Calculated properties

Crystal; Space group; System; experiment; Functional; Remark; Result
vacancy-ordered double perovskite Cs2SnI6; -; uniaxial strain ε = +2% along [001]; -; r2SCAN; -; "strain energy per atom 0.553 meV per atom; applied uniaxial stress (σ > 0 for tension) 0.196 GPa"
Ge2N2O; Cmc21, No. 36; -2.4% biaxial strain parallel to (100); unstrained Ge2N2O (Cmc21): volume 13.68 Å³/atom (diffraction); MACE-MPA-0 (machine-learned potential); -; volume per atom 13.7 A^3/atom
V4GeSn3; Cm; -; -; PBEsol; -; ΔEf 0.26 eV per atom
BaAl2TiO6; P21/m, No. 11; -; -; rigid-ion Morse (force field); -; volume per atom 12.9 A^3/atom
Rb4PtPdF12; R-3m, No. 166; -; -; SCAN; -; average electron effective mass 5.28 m_e
PdPtNi6; Pmm2, No. 25; spin-restricted; -; r2SCAN; -; calculated bandgap 0.00 eV
Sc4HfZrO10; Amm2, No. 38; -0.5% biaxial strain parallel to (001); -; MACE-MPA-0+D3(BJ) (machine-learned potential); -; volume per atom 13.5 A^3/atom
Zr2Ti2Pt3Si5; C2, No. 5; -; -; r2SCAN; -; DOS near EF (about ±0.4 eV) 0.571 states/eV per atom
CdNiO2; R-3m, No. 166; -; -; LDA (VWN); -; "average electron speed at the Fermi level 2.258 10⁵ m/s; largest single-site spin moment (m_max) 1.445 μB"
SnGe4Pb; P21, No. 4; -; -; MACE-MPA-0 (machine-learned potential); -; ΔEf 0.10 eV per atom
MoPb2; P6422, No. 181; uniaxial strain ε = -2.25% along [1-100]; -; PBE; -; volume per atom 22.3 A^3/atom
CrNbN2; R-3m; -; -; LDA; -; "DOS near EF (about ±0.2 eV) 0.535 states/eV per atom; average electron speed at the Fermi level 4.836 10⁵ m/s; spin polarization near the Fermi level -3.37 %; largest single-site spin moment (m_max) 1.843 μB"
Sn2GeSi; Pmm2, No. 25; +1.5% biaxial strain parallel to (001); -; r2SCAN+D3(BJ); doubtful; DOS near EF (about ±0.2 eV) 0.036 states/eV per atom
CsGaO2; Fd-3m, No. 227; -; -; PBEsol; -; volume per atom 18.5 A^3/atom
Ag3Pt; Pm-3m, No. 221; -; -; PW91; -; calculated bandgap 0.00 eV
W3Nb2; Fmmm; -; -; PET-OMAD-S (machine-learned potential); without LO-TO splitting; top zone-centre optical mode 205 1/cm